In the lab, FeTiO3 (R-3) shows a bulk modulus of 170 GPa (ilmenite). LDA, under hydrostatic pressure predicts that ilmenite iron(II) titanate has a bulk modulus of 223 GPa.
As measured, Ti2CS (P63/mmc) has a bulk modulus of 191 GPa (powder, 298 K, high-pressure XRD). PBEsol, Reuss's bound at 300 K, on the crystal relaxed again in that gives Ti2CS (space group P63/mmc) a bulk modulus of 188 GPa.
In experiments on MnPS3 (C2/m), the band gap is 3.0 eV. r²SCAN+D3 predicts that MnPS3 (space group C2/m) (remark: D3 may have made this false) has a calculated least direct gap of 1.95 eV.
r²SCAN gives rock-salt CrN (space group Fm-3m) (remark: with PBEsol+U's ε∞) a highest phonon at Γ with LO-TO splitting of 621 cm⁻¹ and a LO phonon at Γ of 621 cm⁻¹.
rev-vdW-DF2 predicts that rock-salt manganese(II) oxide (remark: in its own antiferromagnetic order) has a net moment of 0.00 μB/atom.
r²SCAN0 gives phenakite-type lithium molybdate (remark: of the electrons alone, at long wavelengths) a refractive index of 1.63 and a birefringence of 0.00510.
In the lab, SnF4 (I4/mmm) shows a = 4.05, c = 7.93 Å (tetragonal). PBE+D3 predicts that tin(IV) fluoride (space group I4/mmm, No. 139) has a lattice constant a of 4.139 Å and a lattice constant c of 8.168 Å.
HSE06+D3 gives double perovskite strontium yttrium niobate an energy of formation of -3.31 eV/atom.
HSEsol gives tantalum trichloride (space group C2/m, No. 12) a spin moment of Ta of 0.00 μB.
Experiment gives ZnS (zincblende, F-43m) a static permittivity of 7.9 (at 400 MHz). r²SCAN predicts that wurtzite zinc sulfide has a static permittivity of 8.4.
r²SCANh gives calcium iodide (space group P-3m1, No. 164) a volume of 42.8 Å³/atom.
r²SCAN gives Cs<sub>2</sub>CdGe<sub>3</sub>Se<sub>8</sub> (space group P2<sub>1</sub>2<sub>1</sub>2<sub>1</sub>, No. 19) an energy of formation of -0.76 eV/atom.